DFT-r2SCAN predicts that S [Pm-3m] has a density of states within about 0.2 eV of the Fermi level of 0.440 states/eV per atom and an elastic constant C44 of 13.37 GPa.
DFT-PBE gives MgCuZn2O4 [Cm, no. 8] a density of 4.791 g/cm³, a mean distance to the nearest neighbour of 1.983 Å, a lattice constant a of 11.97 Å, a lattice constant b of 3.276 Å, a lattice constant c of 5.667 Å and a β of the conventional cell of 118.2 °.
DFT-PBE predicts that ZrTi3N4 [C2/m, no. 12] (+2% biaxial strain in the (010) plane) has a lattice constant a of 10.38 Å, a lattice constant b of 3.034 Å, a lattice constant c of 5.450 Å, a density of 5.715 g/cm³, a mean distance to the nearest neighbour of 2.133 Å and a shortest distance from Ti to its first shell of neighbours of 2.103 Å.
HSE06@PBE gives Au2GaAlS4 [I-4, no. 82] (at 6 GPa) a computed smallest direct gap of 1.468 eV.
DFT-r2SCAN gives Sr5Cr5Si6 [Cm] (on the lattice of Sr5Mo5Si6) (remark: doubtful) a computed band gap of 0.00 eV.
DFT-PBE gives Sn2Si3 [Imm2, no. 44] a volume of 26.2 Å³/atom.
Stillinger-Weber (force field) predicts that CdZn3S3Se [Cm, no. 8] (-0.8% biaxial strain in the (001) plane) has an energy relative to the unstrained cell of 1.162 meV/atom and a mean in-plane stress, positive in tension of -1.085 GPa.
DFT-PBE predicts that CsMn2P2 [I4/mmm] has a volume of 21.5 Å³/atom. In experiments on CsMn2P2 (I4/mmm), the volume is 23.87 Å³/atom (diffraction).
PET-OMAD-S (machine-learned potential) predicts that CaCuP [P6_3/mmc, no. 194] (remark: without LO-TO splitting) has a highest zone-center phonon of 301 cm-1.
RPBE predicts that CdSiPSb [R3m] has a density of states within about 0.2 eV of the Fermi level of 0.600 states/eV per atom and a mean Fermi velocity of 3.676 10⁵ m/s.
SevenNet-0+D3(BJ) (machine-learned potential) gives BiF3 [P6_3/mmc, no. 194] a formation energy of -2.43 eV/atom. Experiment gives BiF3 (phase not stated) a formation enthalpy of -211 kcal/mol (298 K).
B3LYP predicts that KScTi2O6 [Fm-3m, no. 225] has a computed band gap of 2.84 eV.